compound	space group	system	method	remark	result	experiment
cubic Sc6Ta2C7	No. 212	-	DFT-r2SCAN	-	bulk modulus 153 GPa	-
monoclinic K2NbF7 (111)	No. 14	-	DFT-r2SCAN	-	E_surf 0.26 J m⁻²	-
orthorhombic Sr2C2O	No. 62	-	DFT-r2SCAN	-	mean atomic volume 18.2 Å³/atom	-
cubic Ac2Hf2O7	No. 227	neutral O vacancy	DFT-r2SCAN	-	change in net spin moment caused by a single vacancy 0.00 μ_B	-
monoclinic BaLa5Sb6	No. 12	-	DFT-r2SCAN	-	mean atomic volume 36.6 Å³/atom	-
monoclinic Ti2TaO2N	No. 12	-	DFT-r2SCAN	-	ΔHf -2.18 eV per atom	-
orthorhombic Hf8Cd8O	No. 25	without spin polarization	DFT-r2SCAN	-	D_calc 10.88 g cm⁻³; atomisation energy per atom 3.90 eV per atom; DOS at the Fermi level 0.594 per eV per atom	-
MnIn14GeTe8Se16	P1	-	r2SCAN+rVV10	-	bulk modulus 18 GPa	-
Ag15CuB16O32	P1	-	r2SCANh	-	ΔHf -1.65 eV per atom	-
tetragonal Ta2OsHg (001)	No. 129	-	DFT-r2SCAN	on (001), nearest to Hg	dissociative adsorption barrier of gas-phase H2O (r2SCAN) 1.27 eV; H2O dissociation barrier relative to the adsorbed molecule at the r2SCAN level 1.49 eV; H2O dissociation TS energy (r2SCAN) 1.27 eV	-
orthorhombic Ba2NiGe2	No. 57	-	DFT-r2SCAN	-	D_calc 5.33 g cm⁻³; ΔE vs. competing phases 64 meV atom⁻¹; atomisation energy per atom 3.85 eV per atom; DOS at the Fermi level 0.34 per eV per atom	-
orthorhombic PbBi2S4	No. 62	-	HSE06 with spin-orbit coupling	-	Eg,dir − Eg (HSE06+SOC) 0.10 eV; HSE06 band gap reduction due to spin-orbit coupling 0.48 eV	-
triclinic BaBi6O4(PO4)4	No. 2	-	DFT-HSE06	-	mean atomic volume 14.3 Å³/atom	volume 13.81 Å³/atom (293 K, diffraction)
4H-SrMnO3 (10-12)	-	-	DFT-r2SCAN	-	E_surf 1.31 J m⁻²	-
SnSi7	P-43m	-	DFT-HSE06	-	theoretical smallest direct band-gap energy Eg,dir 0.72 eV; theoretical band gap including spin-orbit coupling 0.66 eV	-
NbWO4	Pbcn	-	r2SCANh	-	mean atomic volume 11.2 Å³/atom	-
tetragonal Li2Mg12InGaS16	No. 123	-	derived from HSE06, and from the study of doping limits (r2SCAN, against HSE06's band edges)	-	doping-limit window width 0.51 eV	-
rhombohedral Cs3Ga13As10	No. 148	-	DFT-r2SCAN	-	net spin moment 0.00 μB per atom	-
tetragonal Sr5Ge3 (112)	No. 140	-	RPBE	on (112), C next to Sr, H to Ge and Sr	DFT-RPBE CH4 dissociation barrier starting from the gas-phase molecule 1.10 eV; RPBE transition-state energy for CH4 dissociation 1.10 eV; E_ads(dissociated CH4, adjacent fragments, RPBE) 0.30 eV	-
GeSi3O8	P-4	-	DFT-r2SCAN	-	shear modulus μ 23 GPa; Young's modulus of elasticity 51 GPa	-
monoclinic Rb2CuNbOTe3	No. 14	-	DFT-r2SCAN	-	mean atomic volume 33.8 Å³/atom	-
cubic Ir2FeGa (211)	No. 225	-	DFT-r2SCAN	-	E_surf 2.17 J m⁻²	-
Fe4Ga2B	I4/mcm	-	DFT-r2SCAN	-	shear modulus μ 66 GPa; Young's modulus of elasticity 166 GPa	-
cubic Pb2TaF9	No. 198	-	r2SCAN+rVV10	-	ΔHf -3.03 eV per atom	-